Simulation summary

Formula; Symmetry; Functional; Remark; Volume [Å³ per atom]; experiment
ZrGeTe4; Cmc21; revPBE+D3; -; 27.3; volume 29.04 Å³/atom (150 K, diffraction)
tetragonal Sr2CdGe2OS6; P-421m, #113; vdW-DF2; -; 26.1; -
hexagonal potassium tetrasilicate; P63/m, #176; PBEsol; -; 12.1; volume 12.00 Å³/atom (diffraction)
antifluorite Mg2Ge; Fm-3m; r2SCAN0; -; 21.3; -
hexagonal Hf5Sn3; P63/mcm, #193; PBE+D3; -; 21.5; volume 22.19 Å³/atom (diffraction)
YNiSb; F-43m; HSE06+D3; -; 20.0; volume 20.96 Å³/atom (diffraction)
tetragonal TlAgTe2; I-4m2, #119; PBE0; -; 29.4; volume 29.23 Å³/atom (diffraction)
monoclinic KSb5S8; Pc, #7; BLYP; it relaxed far from the starting structure; 34.5; -
tolbachite (cupric chloride); C2/m, #12; LAK; -; 22.6; volume 21.92 Å³/atom (diffraction)
tetragonal LaC2; I4/mmm; r2SCAN; -; 17.1; volume 16.95 Å³/atom (diffraction)
CsCl-type LaAg; Pm-3m; HSE06; -; 28.4; volume 26.58 Å³/atom (diffraction)
B1 dysprosium arsenide; -; r2SCAN+D4; -; 24.2; volume 24.14 Å³/atom (diffraction)
Fe2CoGa; F-43m; vdW-DF3-opt2; -; 11.4; Fe2CoGa (Fm-3m): volume 11.99 Å³/atom (diffraction)
RbBa2P5O15; Pc; r2SCAN; -; 15.2; volume 14.94 Å³/atom (173 K, diffraction)
zinc-blende ZnS; F-43m; LDA; -; 18.6; volume 19.09 Å³/atom (diffraction)
Heusler Rh2CuSn; Fm-3m; BEEF-vdW; -; 15.3; volume 14.51 Å³/atom (diffraction)
tetragonal Ta5Ge3; I4/mcm, #140; OFR2; -; 16.3; -
beta-silicon carbide; -; OFR2; -; 10.4; volume 10.35 Å³/atom (diffraction)
half-Heusler TiCoSn; -; vdW-DF-cx; -; 16.9; volume 18.08 Å³/atom (diffraction)
columbite calcium metaniobate; -; PET-OMATPES (a learned potential that was trained on r2SCAN), at its own relaxed structure and not DFT's; -; 12.8; volume 12.41 Å³/atom (diffraction)
α-copper(I) azide; -; optB86b-vdW; -; 12.2; -
ilmenite NaBiO3; R-3; PBE+D3; -; 14.5; volume 14.30 Å³/atom (diffraction)
defect chalcopyrite zinc thiogallate; I-4, #82; vdW-DF3-opt2; -; 20.7; -
chalcopyrite zinc germanium arsenide; -; PBE+D3; -; 22.5; volume 22.40 Å³/atom (diffraction)